1. rhombohedral ordered ZnSe0.5Te0.5 (space group R-3m, no. 166): MS2 (remark: doubtful: it includes the strain energy of another functional's geometry) formation energy -0.24 eV per atom
2. trigonal ordered SnSe0.5Te1.5 (space group P3m1, no. 156): PET-MAD-S 1.6 (machine-learned potential) (remark: doubtful: it includes the strain energy of another functional's geometry) formation energy -0.01 eV per atom
3. trigonal In3NP2 (space group P3m1, no. 156): PET-MAD-S 1.6 (machine-learned potential) formation energy -0.14 eV per atom
4. cubic barium metastannate (space group Pm-3m, no. 221): DFT (PBE) (remark: doubtful: it includes the strain energy of another functional's geometry) formation energy -2.19 eV per atom
5. hexagonal ordered Cd0.5Zn0.5Se (space group P6_3mc, no. 186): WC (remark: doubtful: it includes the strain energy of another functional's geometry) formation energy -0.59 eV per atom
6. Mg2PrFeIn2 (space group P-62m): DFT (PBE) formation energy -0.12 eV per atom
7. tetragonal Cr3P (space group I-42m, no. 121): DFT (r2SCAN) formation energy -0.14 eV per atom [experimental value: Cr3P (I-4): formation enthalpy = -184 kJ/mol, or -0.477 eV per atom (give or take 0.017, at 298 K, from vapour pressures by Knudsen effusion)]
8. M'-yttrium orthotantalate: DFT (PBE) (remark: doubtful: it includes the strain energy of another functional's geometry) formation energy -3.32 eV per atom [experimental value: formation enthalpy = -2067 kJ/mol (M' monoclinic, powder, 298 K, oxide melt solution calorimetry with literature oxide enthalpies)]
9. Pt4Ge3Si3 (space group P-6m2): DFT (PBEsol) formation energy -0.40 eV per atom
10. monoclinic Ga3PAsSb (space group Cm, no. 8): MS2 formation energy -0.27 eV per atom
11. hexagonal In2Cu3Co6Pr (space group P6_3/mmc, no. 194): DFT (PBE) formation energy 0.01 eV per atom
12. orthorhombic CoCr2MoB3 (space group Cmcm, no. 63): DFT (PBE) formation energy -0.43 eV per atom
13. TaZrCN (space group R3m): revTPSS (remark: doubtful: it includes the strain energy of another functional's geometry) formation energy -1.21 eV per atom
14. trigonal NbSSe (space group P3m1, no. 156): PBE+D3(BJ) formation energy -1.01 eV per atom
15. monoclinic ordered K0.5Na0.5H2N (space group Pm, no. 6): AM05 (remark: doubtful: it includes the strain energy of another functional's geometry) formation energy -0.29 eV per atom
16. monoclinic PtTaTe4 (space group P2/m, no. 10): DFT (PBE) (remark: doubtful: it includes the strain energy of another functional's geometry) formation energy -0.22 eV per atom
17. trigonal PbC5 (space group P3m1, no. 156): PET-MAD-S 1.6 (machine-learned potential) formation energy 1.42 eV per atom
18. rhombohedral ZrMg2GeO6 (space group R3, no. 146): AM05 formation energy -2.58 eV per atom
19. orthorhombic SnBaSTe (space group Pmm2, no. 25): DFT (PBE) formation energy -1.09 eV per atom
20. rhombohedral ordered Ge0.5Si2.5N4 (space group R-3m, no. 166): MACE-MPA-0+D3(BJ) (machine-learned potential) formation energy -0.99 eV per atom
21. TiTaMoAl9 (space group Fmm2): DFT (PBEsol) (remark: doubtful: it includes the strain energy of another functional's geometry) formation energy -0.35 eV per atom
22. trigonal ZrSi3C2Ge2 (space group P3m1, no. 156): DFT (r2SCAN) (remark: doubtful: it includes the strain energy of another functional's geometry) formation energy 0.13 eV per atom
23. rhombohedral yttrium monoaluminate (YAlO3) (space group R-3c, no. 167): DFT-LDA formation energy -3.71 eV per atom [experimental value: YAlO3 (perovskite, Pnma): formation enthalpy = -1813.4 kJ/mol, or -3.7589 eV/atom (298 K)]
24. Nd3GdAl4O12 (space group Pm): PBE+U formation energy -3.68 eV per atom
25. rhombohedral Ru2V3Nb3 (space group R3m, no. 160): PET-OMat-S (machine-learned potential) formation energy -0.18 eV per atom
26. tetragonal AlCo2Ir (space group P4/mmm, no. 123): DFT (PBE) formation energy -0.21 eV per atom
27. hexagonal ordered Ta0.5Nb0.5Co3 (space group P-6m2, no. 187): MACE-MPA-0 (machine-learned potential) formation energy -0.19 eV per atom
28. rhombohedral GaInTe3 (space group R32, no. 155): r2SCAN+D3(BJ)-ATM formation energy -0.24 eV per atom
29. Cu2FeNiO4 (space group P2/c): PBE+U formation energy -1.17 eV per atom
30. monoclinic IrTa3Si4 (space group Pm, no. 6): vdW-DF-cx (remark: doubtful: it includes the strain energy of another functional's geometry) formation energy -0.36 eV per atom
31. monoclinic hexaindium heptasulfide (In6S7) (space group P2_1/m, no. 11): MACE-MPA-0 (machine-learned potential) formation energy -0.52 eV per atom
32. tetragonal Sr2K5Sb3 (space group I4/mmm, no. 139): PBE+D3(BJ) (remark: doubtful: it includes the strain energy of another functional's geometry) formation energy -0.61 eV per atom